DFT results

formula & symmetry & experiment & theory & volume per atom [Å^3/atom] \\
\hline
rock-salt RbF & - & volume = 22.43 Å³/atom (diffraction) & r2SCAN & 22 \\
RbInS$_{2}$ (rubidium indium sulfide) & C2/c, #15 & volume = 29.33 Å³/atom (diffraction) & LDA & 28 \\
tetragonal SrC$_{2}$ & I4/mmm, #139 & volume = 19.09 Å³/atom (diffraction) & vdW-DF2 & 20 \\
Ag$_{3}$PO$_{4}$ & P$\bar{4}$3n, #218 & volume = 13.68 Å³/atom (diffraction) & PBE & 14 \\
rhombohedral perovskite CsGeI$_{3}$ & - & volume = 42.79 Å³/atom (293 K, diffraction) & r2SCAN+D4 & 43 \\
RbCuZrSe$_{3}$ (rubidium copper zirconium selenide) & Cmcm, #63 & - & LAK & 26 \\
K$_{2}$Te (potassium telluride) & Fm$\bar{3}$m, #225 & volume = 45.15 Å³/atom (diffraction) & r2SCAN0 & 45 \\
hexagonal Laves phase YOs$_{2}$ & - & - & revTPSS & 18 \\